Simulation summary

compound  space group  system  method  remark  result  experiment
LaLuCu2O5  #8  +3.6% uniaxial deformation along [010]  DFT-r2SCAN  -  unit cell dimension a 12.60 Å; lattice parameter b 4.092 Å; lattice constant c 4.889 Å; ρ 7.345 g/cm^3; mean NN distance 2.000 Å; shortest center-to-vertex distance in the Lu coordination polyhedron 2.200 Å  -
Pr2O2S  #164  -  DFT-PBEsol  -  N(E) within ~0.2 eV of E_F 2.527 states/eV per atom; spin polarisation near the Fermi level 100 %; maximum spin magnetic moment on a single atom 1.848 μB  -
TiPtRu2  #11  -  PET-OMat-S (machine-learned potential)  -  average volume per atom 14.6 Å3/atom  -
graphite (C)  #194  +1.5% uniaxial deformation along [1-100]  mTASK  -  589 nm reflectivity 25.64 %; 589 nm refractive index 2.354; extinction coefficient k at 589 nm 1.188; 193 nm refractive index 0.791; extinction coefficient k at 193 nm 0.982  unstrained C (graphite, P63/mmc): refractive index 2.5 (at 589 nm)
Fe6GaGe  #123  -  SevenNet-0 (machine-learned potential)  -  elastic stiffness coefficient c44 82.70 GPa; Voigt-Reuss-Hill Poisson ratio ν_VRH 0.355; longitudinal wave velocity of the polycrystalline aggregate 5.577 km s⁻¹; S-wave velocity of the polycrystalline material 2.643 km s⁻¹; Debye temperature derived from elastic moduli 385.2 K  -
NiCo  Pm-3m  -  DFT-r2SCAN  -  N(E) within ~0.2 eV of E_F 1.105 states/eV per atom; mean Fermi velocity ⟨v_F⟩ 3.451 10⁵ m/s; spin polarisation near the Fermi level -73.83 %; maximum spin magnetic moment on a single atom 1.980 μB  NiCo (alloy, Fm-3m): ordered moment 1.8 μB (for Co, neutron diffuse scattering)
GeP2O6F2  P-3  on the lattice of SnP2O6F2  DFT (LDA)  -  computed smallest direct gap 4.635 eV  -
MnZn3Pt12  Im-3m  -  WC  -  net magnetization 0.25 μ_B/atom  -
Rh2Mg2Sn  #164  -  DFT-PBEsol  -  average volume per atom 18.2 Å3/atom  -
Ru5Ir2Ni  #166  -  DFT-PBEsol  -  ΔH_f 0.41 eV/atom  -
PSeF3  #31  at p = 8 GPa  r2SCAN+D3(BJ)  -  computed smallest direct gap 4.106 eV  -
BaCrFeP2O8  R3  -  CHGNet 0.3.0 (machine-learned potential)  without LO-TO splitting  highest phonon wavenumber at q = 0 (without LO–TO splitting) 1030 cm⁻¹  -
RuCo3NiAg3  #1  P1-ordered, unlike-pair fraction 43%  DFT-r2SCAN  doubtful: it relaxed to a cell whose proportions differ from the given one's by over 8%  ΔH_f 0.31 eV/atom  -
Nb2W3Pt  #65  -  SevenNet-l3i5 (machine-learned potential)  -  bulk modulus B 244 GPa  -
Ru3In2B2  #65  -  DFT (LDA)  doubtful: it includes the strain energy of another functional's geometry  ΔH_f -0.05 eV/atom  -
AgSc4AlSe8  #111  -2.4% uniaxial deformation along [100]  DFT-PBEsol  -  effective mass of electrons 2.75 m_0  -
MnFe8Pt3  #10  -  DFT-PBEsol  not the ground state  bulk modulus B 157 GPa  -
RbTlSc2Te4  #187  -  WC  -  computed smallest direct gap 1.125 eV  -
TaNb3N4  #11  -  SevenNet-l3i5 (machine-learned potential)  -  ΔH_f -0.94 eV/atom  -
Sc3NiZn2  #164  at p = 12 GPa  vdW-DF2  -  N(E) within ~0.2 eV of E_F 0.707 states/eV per atom  -
C5H5NSe3  #2  -  rVV10  without LO-TO splitting  highest phonon wavenumber at q = 0 (without LO–TO splitting) 3060 cm⁻¹  -
ZnTl3AsSe4  #1  under biaxial strain of +1% in the (001) plane  DFT-r2SCAN  -  average volume per atom 29.6 Å3/atom  -
FeRh2S4  P-1  -  PET-OMat-S (machine-learned potential)  -  bulk modulus B 69 GPa  -
C18H12Br4  P-1  -1.2% biaxial strain in the (001) plane  HSE06+D3  -  computed smallest direct gap 2.178 eV  -
MgTiH6  #148  -  WC  -  average volume per atom 8.1 Å3/atom  -
CsNaBr2  #129  under biaxial strain of -1.5% in the (001) plane  DFT-HSE06  -  computed bandgap 5.02 eV  -
ZnSbAs  #156  under biaxial strain of -3% in the (0001) plane  DFT-HSE06  -  computed bandgap 0.00 eV  -
La2CrAlO6  #123  in the unit cell of Ac2CrAlO6  DFT-HSE06  -  computed bandgap 3.52 eV  -
Na2TlCl5  #107  -  r2SCAN+D3(BJ)  -  median optical transition energy 9.152 eV  -
IrCu6  #166  -  DFT-r2SCAN  -  average volume per atom 12.1 Å3/atom  -
YbIn2O4  #12  [0001]–[1-100] shear strain: +3%  DFT-PBEsol  doubtful: it relaxed to a cell whose proportions differ from the given one's by over 8%; 4f levels left out  computed bandgap 0.55 eV  -
AsGaO2S  P4mm  -  MS1  -  computed smallest direct gap 2.232 eV  -